With DFT-LDA, we obtain for ZnO (F-43m) a V/N of 11.5 Å³ per atom. In the lab, ZnO (P63mc) shows a volume of 11.90 Å³/atom (298 K, diffraction).
With r2SCAN meta-GGA, we obtain for MnSnSbAsO8 (Cm) (remark: doubtful) a DOS within ~0.4 eV of EF of 0.066 states/eV per atom and a spin polarization around the Fermi energy of 61.86 %.
Calculations on In4AlP5 (R3m) with GFN1-xTB (tight binding) yield a bulk modulus of 68 GPa.
With DFT (PBE), we obtain for ordered Ga0.75Al0.25As (Pm) (remark: doubtful: it includes the strain energy of another functional's geometry) an E_f of -0.35 eV atom⁻¹.
Calculations on the (100) surface of γ-P3N5 (Imm2) (3.9 Å film) with MACE-MPA-0+D3(BJ) (machine-learned potential) yield a surface formation energy of 2.39 J/m^2.
Calculations on CLi4SrTe (R3m) with DFT (PBE) yield a V/N of 18.2 Å³ per atom.
With HSE06 hybrid DFT, we obtain for 3R-CuLaO2(11-20) surface (film 7.7 angstroms in thickness) a calculated bandgap of 3.42 eV.
With DFT (PBEsol), we obtain for ordered In0.5Ga0.25Al0.25P (Cm) a Voigt–Reuss–Hill shear modulus of 39.49 GPa, an aggregate Young's modulus Y (VRH) of 100.9 GPa, a VRH Poisson's ratio of 0.278, a hardness (Vickers, empirical estimate) of 5.963 GPa, a speed of sound (longitudinal, polycrystalline) of 5.579 km/s and a polycrystalline transverse sound velocity of 3.095 km/s.
Calculations on AlAs3GaIn (Imm2) with PBE+D3(BJ) yield an electron effective mass m* of 0.04 mₑ.
Calculations on neutral antisite tungsten on the tantalum sublattice (W_Ta) in S2Se2TaW (P3m1) (24-atom host supercell, chemical potentials taken from the elemental phases) with PET-OMAD-S (machine-learned potential) (remark: doubtful: it includes the strain energy of another functional's geometry) yield a ΔEf of 0.65 eV.
Calculations on WMo3C4 (Imm2) with r2SCAN meta-GGA yield a DOS within ~0.2 eV of EF of 0.178 states/eV per atom.
With DFT (PBEsol), we obtain for L12 Pt3Zn(111) surface (film 4.5 angstroms in thickness) a WF of 5.41 eV.
Calculations on Mo3S4Se2 (Cm) with PET-OMAD-S+D3(BJ) (machine-learned potential) yield a V/N of 17.0 Å³ per atom.
Calculations on GST124 (GeSb2Te4) (R-3m) with r2SCAN meta-GGA yield a DOS within ~0.4 eV of EF of 0.447 states/eV per atom.
Calculations on GaNi2Sb (Pmn2_1) with DFT (PBEsol) yield a V/N of 14.8 Å³ per atom.
With DFT (PBE), we obtain for the (11-20) surface of CaGeSi (R3m) (7.8 Å film) an average nearest-neighbor distance of 2.606 Å, a distance between the top and bottom atomic planes of the slab of 6.323 Å and a shortest interatomic contact of 2.395 Å.